1. In4Ga3As6Sb in R3m: HSE calculated energy gap between occupied and unoccupied states 0.079 eV
2. ordered Cd0.5Hg0.5Te in P2_1/c, sheet, 3-layer stack: HSE06+D3(BJ) E_vac − E_CBM 4.28 eV
3. LaAgOSe in P4/nmm: TASK electron effective mass m* 0.36 m₀
4. Y6Si2SbTe3 in P-1: LDA density of states N(E) averaged over approximately EF ± 0.4 eV 0.258 states/eV per atom
5. intermetallic HfNi2Ru4Zn in Amm2: MACE-MPA-0 (machine-learned potential) compression modulus 169 GPa
6. intermetallic ScRh4Ga3 in R-3m: r²SCAN+SOC density of states N(E) averaged over approximately EF ± 0.2 eV 0.282 states/eV per atom
7. lanthanum diselenide (LaSe2) in Immm, (100) facet, thickness t = 6.4 Å: GGA-PBEsol calculated electronic band gap 0.00 eV [experiment: LaSe2 (P21/c): band gap = 1.06 eV (film, optical transmission)]
8. niobium gold aluminum carbide Nb4AuAlC2 in P-6m2, (11-20) facet, thickness t = 7.8 Å: GGA-PBEsol density of states N(E) averaged over approximately EF ± 0.2 eV 0.632 states/eV per atom
9. La3ZnIn2 in P4/mmm, (101) surface, 10.8 Å film: r²SCAN E_vac − EF 3.10 eV
10. intermetallic Hf2RhAl3 in R-3m, iron incorporated on the rhodium sublattice (Fe_Rh), 1/4 substitution: r²SCAN substitution energy 1.76 eV
11. Zr6TiBi2 in P31m, neutral Bi vacancy, 27-atom cell, from the pure elements: HSE (remark: doubtful: it includes the strain energy of another functional's geometry) defect formation energy 3.71 eV
12. intermetallic TaFe2Ni9 in P4/mmm, neutral vacancy on the nickel sublattice (V_Ni) (site 2 of 4), 48-atom supercell, elemental reference states: MACE-MPA-0 (machine-learned potential) defect formation energy 1.79 eV